Computed values

## ZrSnS4 (space group No. 164)
PBE+D3(BJ) results
computed electronic band gap: 0.76 eV

## TaMoN2 (space group No. 44)
optB88-vdW results
computed electronic band gap: 0.00 eV

## ordered Si0.5Ge0.5 (space group No. 156)
GW (G0W0 from PBE) results
computed electronic band gap: 0.95 eV
experiment: Si0.5Ge0.5 (alloy, amorphous): optical gap = 1.43 eV (film, hydrogenated a-Si,Ge:H, about 50 at.% Ge, magnetron sputtered, Tauc plot)

## Li2AuCl3 (space group No. 164)
WC results
computed electronic band gap: 1.36 eV

## cubic perovskite caesium cadmium fluoride (space group No. 221)
GW (G0W0 from PBE) results
computed electronic band gap: 5.89 eV

## Y3C2Br (space group P-3m1), -0.75% biaxial strain in the (0001) plane
r2SCAN results
computed electronic band gap: 0.37 eV

## GeSi5 (space group No. 12), -1% strain applied along the [010] axis
HSE06 results
computed electronic band gap: 1.07 eV

## MgHgSe2 (space group Pm)
PBEsol results
computed electronic band gap: 0.43 eV

## ordered W0.5Mo0.5Se0.5Te1.5 (space group No. 156)
HSE06@PBE results
remark: doubtful: the step to a band edge, which was taken from another method's bands, may not hold here
computed electronic band gap: 1.05 eV

## Sn5Ge3O8 (space group Imm2), +2.25% biaxial strain in the (001) plane, other dimensions held
HSE06@PBE results
computed electronic band gap: 1.24 eV

## NbSTe (space group No. 160), in the ReSTe lattice
r2SCAN+rVV10 results
computed electronic band gap: 0.00 eV

## NbTi3Si2Ge2 (space group No. 47)
r2SCAN results
computed electronic band gap: 0.00 eV

## WMoC (space group No. 119), -0.8% strain applied along the [110] axis
PBEsol results
computed electronic band gap: 0.00 eV

## ordered YSc1.5Al0.5N3 (space group No. 156)
r2SCAN results
computed electronic band gap: 0.45 eV

## ordered Hg0.5Zn0.5S0.5Se0.5 (space group No. 160)
PBE results
remark: doubtful: the gap is so narrow that the bands may be crossed or inverted
computed electronic band gap: 0.13 eV

## Sc8AlInN10 (space group P2/m), +1.5% biaxial strain in the (001) plane
HSE06 results
remark: doubtful: the step to a band edge, which was taken from another method's bands, may not hold here
computed electronic band gap: 1.29 eV

## ordered Ga0.5Al0.5P0.75As0.25 (space group No. 8)
HSE06@PBE results
computed electronic band gap: 1.98 eV

## Li2AgSbBr6 (space group Fm-3m)
PBEsol results
computed electronic band gap: 0.54 eV

## Sr2TiSnO6 (space group Fm-3m), on the lattice of Sr2ZrSnO6
PBEsol results
computed electronic band gap: 2.57 eV

## MgCd2CoO4 (space group No. 8)
PBEsol results
computed electronic band gap: 0.00 eV

## 1T-hafnium(IV) selenide, -1.5% (0001) biaxial strain
r2SCAN+rVV10 results
computed electronic band gap: 0.58 eV
experiment: HfSe2 (P-3m1): band gap = 1.13 eV (n-type)

## NaTlCl3 (space group No. 225)
HSE06@PBE results
computed electronic band gap: 1.46 eV

## wurtzite indium monophosphide
LDA results
computed electronic band gap: 0.63 eV
experiment: InP (P63mc): band gap = 1.42 eV (nanostructure, 300 K, photoluminescence)

## YVO2Se2 (space group P-4m2), at 3 GPa
PBE results
computed electronic band gap: 0.00 eV